First-principles data

| Formula | Space group | Theory | Incompressibility [GPa] | experiment |
|---|---|---|---|---|
| Ni3Pt | P63/mmc | DFT-r2SCAN | 204 | - |
| TiTaFeCoAs2 | P21/m | DFT-r2SCAN | 180 | - |
| Hf3InB5 | P-6m2, no. 187 | DFT-r2SCAN | 189 | - |
| HfSn2S6 | P-31m, no. 162 | r2SCAN+rVV10 | 34 | - |
| Cd2Si2SbAs3 | C2, no. 5 | DFT-r2SCAN | 63 | - |
| L12 PdCu3 | Pm-3m, no. 221 | DFT-r2SCAN | 169 | - |
| MgBeAl2Si2N6 | Cm | DFT-r2SCAN | 209 | - |
| Li2GeSe3 | Cmc21, no. 36 | r2SCAN+rVV10 | 29 | - |
| FeCo11 | P-3m1 | DFT-r2SCAN | 209 | - |
| BaYCuTe3 | Cmcm, no. 63 | r2SCAN+rVV10 | 42 | - |
| NaNb4C3As2 | R-3m, no. 166 | DFT-r2SCAN | 145 | - |
| manganese gallate (MnGa2O4) | P4122, no. 91 | r2SCAN+U | 195 | - |
| SiB31P32 | R3m, no. 160 | r2SCAN+rVV10 | 169 | - |
| Cu12Ni2SiTe12 | P1, no. 1 | DFT-PBEsol | 35 | - |
| Zr5CTe3 | Pnma | DFT-PBEsol | 55 | - |
| ruthenium diboride (RuB2) | R-3m, no. 166 | DFT-r2SCAN | 303 | RuB2 (Pmmn): bulk modulus = 281 GPa (X-ray diffraction under pressure) |
| francium oxide (Fr2O) | Fd-3m, no. 227 | r2SCAN+rVV10 | 17 | - |
| K3In2AlTe6 | I4/mcm | r2SCAN+rVV10 | 22 | - |
| Pd4Pt2SnSi2 | Pm | DFT-r2SCAN | 184 | - |
| Ag2CdGeS4 | Pmn21, no. 31 | r2SCAN+rVV10 | 62 | - |
| V2O5·3H2O | C2 | r2SCAN+rVV10 | 41 | - |
| Ag7Cu8Al16S32Br | Cmm2, no. 35 | DFT-r2SCAN | 77 | - |
| monoclinic ferric arsenate | - | r2SCAN+rVV10 | 83 | - |
| Nb10ZnAl4 | P42/mnm, no. 136 | DFT-r2SCAN | 167 | - |
| zinc metatitanate (ZnTiO3) | Imma, no. 74 | DFT-r2SCAN | 161 | - |
| ordered Hf0.5Zr0.5Ni3 | P-6m2, no. 187 | DFT-r2SCAN | 195 | - |
| La3ZnAlS7 | P63, no. 173 | r2SCAN+rVV10 | 64 | - |
| LiFe7Co16Sn7P | R3m, no. 160 | DFT-r2SCAN | 176 | - |
| CrB-type YGe | Cmcm, no. 63 | DFT-r2SCAN | 85 | - |
| TlLuF6 | R-3, no. 148 | DFT-r2SCAN | 8 | - |
| Na2CdSiSe4 | Pc, no. 7 | DFT-r2SCAN | 30 | - |
| TaNiP | Pnma, no. 62 | DFT-r2SCAN | 248 | - |